KAg2SbS4 in I-42m
functional: rev-vdW-DF2
calculated minimum direct energy gap: 0.98 eV

α-tin monoxide
functional: B3LYP
remark: it relaxed far from the starting structure
calculated minimum direct energy gap: 3.56 eV
measured: smallest direct gap = 2.27 eV

cubic perovskite BTO
functional: r2SCANh
calculated minimum direct energy gap: 3.08 eV
measured: band gap = 3.41 eV (thermal gap from high-temperature equilibrium conductivity (above 600 C), conductivity minimum vs PO2)

wurtzite cadmium selenide in P6₃mc, #186, cell and ions relaxed in r2SCAN+rVV10
functional: G₀W₀@PBE
calculated minimum direct energy gap: 1.54 eV
measured: band gap = 1.74 eV (α, 298 K)

CdCl2 in R-3m, on the r2SCAN+rVV10 structure
functional: G₀W₀@r2SCAN
calculated minimum direct energy gap: 6.13 eV
measured: band gap = 6.4 eV (single crystal, near-normal-incidence reflectance)

zircon-type terbium phosphate
functional: vdW-DF3-opt2
remark: 4f levels left out
calculated minimum direct energy gap: 5.95 eV

LiYbW₂O₈ in P2/c, #13
functional: PBE0
calculated minimum direct energy gap: 5.36 eV

Na2Ga2GeS6 in Fdd2, on the r2SCAN structure
functional: HISS
calculated minimum direct energy gap: 4.43 eV
measured: band gap = 3.29 eV (orthorhombic)

Cs₅P₅Se₁₂ in P4̄, #81, cell and ions relaxed in r2SCAN+rVV10
functional: HSE06
calculated minimum direct energy gap: 2.40 eV
measured: optical gap = 2.17 eV (approximate, absorption edge)

Mn3Al2Si3O12 in Ia-3d
functional: HSEsol
calculated minimum direct energy gap: 5.41 eV

KAg₂SbS₃ in P1̄, #2, structure relaxed at the r²SCAN level
functional: G₀W₀@r2SCAN
calculated minimum direct energy gap: 2.83 eV

NaBaP3O9 in P212121
functional: HSEsol
calculated minimum direct energy gap: 7.49 eV